Computed values

With r2SCAN+U, we obtain for NaMnF₅ (Immm) a crystallographic density Dx of 3.00 g cm⁻³ and an E_compound − E_competing phases of 18 meV per atom.
With r2SCAN, we obtain for Fe₂NiIr (P4/mmm) (remark: the magnetic order is undecided) a largest atomic magnetic moment of 3.23 Bohr magnetons, a spontaneous magnetization of 1.82 T, a magnitude of the spin polarization at the Fermi level of 51 % and an energy of the lowest non-ferromagnetic order relative to the ferromagnetic state of 4 meV per magnetic atom.
With r2SCAN+U+rVV10, we obtain for CrRuBr6 (P2/m) a magnetic moment of 0.00 Bohr magnetons per atom.
With r2SCAN+U, we obtain for CrTcF7 (Cmmm) a magnetic moment of 0.00 Bohr magnetons per atom.
With r2SCAN+U, we obtain for AgMnO₂ (C2/m) a computed band gap Eg of 1.14 eV. Experimentally, it has a band gap of 1.43 eV (powder, indirect optical transition).
Calculations on GdSI (P2₁/c) with r2SCAN+D3 yield a ΔEf of -2.03 eV/atom.
With r2SCAN+rVV10, we obtain for K₃AgAu₂Bi₂ (C2/m) a shear modulus of elasticity of 12 GPa and an elastic modulus (E) of 30.7 GPa.
With r2SCAN+rVV10, we obtain for CsYCoS3 (Cmcm) a computed min. direct gap of 1.03 eV.
With PBEsol+DMFT at 600 K with a fixed double counting, we obtain for VCrAs₂ (Pnnm) (double counting: fixed, kelvin: 600) a magnetic-ion contribution to the states at the poorer edge of the DMFT gap (0 if there is no gap or a wide band sets it) of 0.0 %.
With r2SCAN+U, we obtain for CuNi₄O₈ (Cm) a volume per atom of 9.5 Å^3/atom.
With r2SCAN, we obtain for CaHI (P4/nmm) a computed band gap Eg of 3.87 eV.
With r2SCAN+D4, we obtain for BiBr₃ (Cmcm) a magnetic moment of 0.00 Bohr magnetons per atom.
With r2SCAN+rVV10, we obtain for CuBeAs (F4̄3m) a magnetic moment of 0.00 Bohr magnetons per atom.
Calculations on K₂NiMnCl₆ (P4/mmm) with r2SCAN+U+rVV10 yield a largest atomic magnetic moment of 4.38 Bohr magnetons, a spontaneous magnetization of 0.00 T and an energy of the lowest non-ferromagnetic order relative to the ferromagnetic state of -99 meV per magnetic atom.
With HSE06, we obtain for Cs₃LiPb₄ (Cmcm) a computed min. direct gap of 0.90 eV.
Calculations on KAgPdBr₆ (R3) with r2SCAN+rVV10 yield a computed band gap Eg of 0.67 eV.
With PBE, we obtain for MnSe (P6̄m2) a crystallographic density Dx of 5.76 g cm⁻³, an E_compound − E_competing phases of 181 meV per atom, an E_coh of 3.52 eV/atom and a DOS at the Fermi level of 0.13 per eV per atom. Experimentally, MnSe (Fm-3m) has a density of 5.55 g/cm³ (288 K) and a cohesive energy of 680 kJ/mol (heats of formation).
With r2SCAN+rVV10, we obtain for CrP₂ (C2/m) a crystallographic density Dx of 5.07 g cm⁻³, an E_compound − E_competing phases of 56 meV per atom, an E_coh of 4.00 eV/atom and a DOS at the Fermi level of 0.20 per eV per atom.
Calculations on Ag₂HgS₂ (C2/m) with an optimally tuned hybrid with spin-orbit coupling yield a computed band gap Eg of 1.35 eV.
Calculations on LiMn₆Ge₄Si₂ (P6/mmm) with r2SCAN yield a volume per atom of 13.8 Å^3/atom.
With r2SCAN, we obtain for MnNiAs (F-43m) a volume per atom of 14.7 Å^3/atom.
With r2SCAN+rVV10, we obtain for K₂V₄O₁₁ (C2/m) a volume per atom of 13.0 Å^3/atom.
Calculations on Mn₂O(SO₄) (C2/m) with r2SCAN+U yield a crystallographic density Dx of 3.32 g cm⁻³ and an E_compound − E_competing phases of 38 meV per atom.
With r2SCAN, we obtain for Cu₃Mg₂O₆ (C2/m) a volume per atom of 10.6 Å^3/atom.